Computed values

cadmium sulphide (P6<sub>3</sub>/mmc); PBE+D3(BJ); volumetric mass density 5.900 g/cc; mean nearest-neighbour distance 2.730 angstrom; cell parameter a 3.824 angstrom; lattice parameter c 6.422 angstrom; smallest separation between any cadmium atom and another atom 2.730 angstrom; vs expt.: CdS (hexagonal, P63mc): density = 4.8 g/cm³
NaMnP (P4/nmm), -0.5% biaxial strain in the (100) plane; PBEsol; DOS within ~0.2 eV of E<sub>F</sub> 0.522 states/eV per atom; spin polarization near E<sub>F</sub> -35.84 %; maximum local spin moment 1.299 μ_B; strain energy per atom 0.117 meV/atom; mean biaxial stress (tension positive) -0.285 GPa; vs expt.: unstrained NaMnP (P4/nmm): ordered moment = 3.63 μB (for Mn, at 15 K, by neutron diffraction)
Fe<sub>5</sub>CoNi<sub>4</sub> (P2/m), +0.5% biaxial strain in the (001) plane; MEAM (force field); atomic volume 11.6 Å^3/atom
In<sub>2</sub>PAs (R3m); MACE-MPA-0+D3(BJ) (machine-learned potential); atomic volume 27.2 Å^3/atom
AuInSe2 (P3m1); LDA; formation energy -0.19 eV per atom
HfSnS<sub>4</sub> (P3m1), +2% biaxial strain in the (0001) plane, other dimensions held; PBE+D3(BJ); hole effective mass (harmonic mean over directions) 0.849 m_0; strain energy per atom 8.263 meV/atom; mean biaxial stress (tension positive) 3.024 GPa
ScAu2 (I4/mmm); SevenNet-l3i5 (machine-learned potential); atomic volume 18.8 Å^3/atom
GeSc4Te7 (P-3m1); LDA (remark: doubtful: it includes the strain energy of another functional's geometry); formation energy -0.98 eV per atom